B₂Ga₂InP₅ (I-4m2, No. 119), biaxial ε∥ = +1%, (001) plane by HSE03 => calculated direct gap Eg,dir 0.994 eV
GaInO₆Y₂ (R3, No. 146), [1-100]–[0001] shear strain: +4.5% by HSE06@PBE => calculated direct gap Eg,dir 4.578 eV
As₂Ga₃P (Pmm2, No. 25), biaxial ε∥ = +3%, (100) plane by DFT-PBEsol => calculated direct gap Eg,dir 0.240 eV
LiNO3 (R-3c), +1% uniaxial strain along [11-20] by PBE0@PBE => calculated direct gap Eg,dir 6.380 eV
CdSSeZn (Pm, No. 6), uniaxial [010] strain of -1% by GLLB-SC => calculated direct gap Eg,dir 1.843 eV [experiment: Cd0.5Zn0.5S0.5Se0.5 (wurtzite, P63mc): band gap = 2.43 eV (film, 300 K, optical transmission)]
ordered PbS₀.₇₅Se₀.₂₅ (Cmmm, No. 65), biaxial ε∥ = +1.5%, (001) plane by DFT-HSE06 => calculated direct gap Eg,dir 0.969 eV
alpha-Al2O3 (R-3c), at 15 GPa by HSE06@PBE => calculated direct gap Eg,dir 8.672 eV [experiment: Al2O3 (sapphire, R-3c) at ambient pressure: band gap = 8.86 eV (perpendicular orientation)]
18R-ZnS (R3m), started as R3m (form 1) by PW91 => calculated direct gap Eg,dir 1.990 eV [experiment: ZnS (cubic, F-43m): band gap = 3.68 eV (298 K)]
Ga₂N₆ScY₃ (Cm, No. 8), in the unit cell of ScGa₂In₃N₆ by DFT-PBEsol => calculated direct gap Eg,dir 2.196 eV
ordered Sn₀.₁₂₅Si₀.₃₇₅Ge₀.₅ (P-43m, No. 215), biaxial ε∥ = +1%, (001) plane by HSE06@PBE => calculated direct gap Eg,dir 0.635 eV
GeSiS2Se2 (C2), -0.5% uniaxial strain along [001] by DFT-PBEsol => calculated direct gap Eg,dir 1.446 eV
cubic perovskite barium metatitanate, uniaxial [001] strain of +2% by DFT-HSE06 => calculated direct gap Eg,dir 3.250 eV [experiment: unstrained BaTiO3 (Pm-3m): band gap = 3.41 eV (thermal gap from high-temperature equilibrium conductivity (above 600 C), conductivity minimum vs PO2)]
cristobalite-like boron arsenate, uniaxial [110] strain of +2% by PBE0@PBE => calculated direct gap Eg,dir 7.473 eV
In₃N₅Y₂ (R-3m, No. 166) by revPBE => calculated direct gap Eg,dir 1.408 eV
rock-salt ZnO (Fm-3m), -1% biaxial strain in the (110) plane by HSE06@PBE => calculated direct gap Eg,dir 3.397 eV [experiment: unstrained ZnO (P63mc): band gap = 3.4 eV (298 K)]
PbMnSe2 (I41/amd), on the lattice of CaMnSe2 by DFT-PBEsol (remark: doubtful: the gap is so narrow that the bands may be crossed or inverted) => calculated direct gap Eg,dir 0.615 eV
ordered Zr₀.₂₅Ti₀.₇₅O₂ (Immm, No. 71), biaxial ε∥ = +2%, (001) plane by DFT-HSE06 => calculated direct gap Eg,dir 3.495 eV
Ba₂O₆SnTi (P4/mmm, No. 123), biaxial ε∥ = +0.75%, (001) plane by DFT-HSE06 => calculated direct gap Eg,dir 3.911 eV
zinc indate (ZnIn₂O₄) (Pnma, No. 62), at 1.5 GPa by HSE06@PBE => calculated direct gap Eg,dir 2.163 eV
Li8TiO6 (P63cm), on the lattice of Li8SiO6 by DFT-r2SCAN => calculated direct gap Eg,dir 4.833 eV
AlB₃N₄ (Imm2, No. 44), at 6 GPa by DFT (LDA) => calculated direct gap Eg,dir 3.198 eV
orthorhombic yttrium monoaluminate by HSE06@PBE => calculated direct gap Eg,dir 7.563 eV
GeS₄Sb₂ (R3m, No. 160), +1% [0001] uniaxial strain, lateral dimensions fixed by LAK => calculated direct gap Eg,dir 0.460 eV
Nb2O5 (Cmmm), -2.4% uniaxial strain along [100] by HSE06@PBE => calculated direct gap Eg,dir 4.132 eV [experiment: unstrained Nb2O5 (orthorhombic, Pbam): band gap = 3.5 eV]